{"formula": "Ta4NbCN4", "sg": "P3m1", "xc": "DFT (PBEsol)", "density of states within about 0.4 eV of the Fermi energy [states/eV per atom]": 0.311}
{"formula": "La2WO6 (lanthanum tungsten oxide)", "sg": "P21/c", "case": "point defect V_O^0 (site 1 of 3), 36-site supercell", "xc": "DFT (PBEsol)", "total spin moment ms of the cell [μB]": 2, "maximum spin magnetic moment on a single atom [μB]": 0.434}
{"formula": "MgFeCr3AlO8", "sg": "R3m", "xc": "DFT (PBEsol)", "remark": "not the ground state", "density of states within about 0.4 eV of the Fermi energy [states/eV per atom]": 0.232, "spin polarization ratio near the Fermi energy [%]": -77.46, "maximum spin magnetic moment on a single atom [μB]": 3.317}
{"formula": "intermetallic BaSrZnBi2", "sg": "Cmc21", "xc": "r2SCAN meta-GGA", "average volume per atom [Å^3/atom]": 36}
{"formula": "intermetallic BaIrIn2", "sg": "Cmcm", "case": "(110) slab, 12.3 Å thin film", "xc": "HSEsol+SOC", "remark": "doubtful", "density of states within about 0.2 eV of the Fermi energy [states/eV per atom]": 0.579}
{"formula": "CuAlO2", "sg": "Cmcm", "xc": "r2SCAN meta-GGA", "remark": "doubtful: two programs disagree under PBEsol", "directionally averaged hole effective mass (harmonic mean) [m0]": 5.004, "measured": "CuAlO2 (delafossite 3R, R-3m): hole mass 0.6 m_e (single crystal, in the basal plane, 300 K, ARPES)"}
{"formula": "TaVSi (tantalum vanadium silicide)", "sg": "Pnma", "case": "(001) slab, 15.7 Å thin film", "xc": "r2SCAN+SOC", "remark": "doubtful: it includes the strain energy of another functional's geometry", "surface formation energy [J/m2]": 3.0}
{"formula": "MnSe", "sg": "P4/nmm", "case": "Bi substituting for Se, 1 in 16", "xc": "SOGGA", "remark": "doubtful", "total spin moment ms of the cell [μB]": 0.341, "maximum spin magnetic moment on a single atom [μB]": 3.852}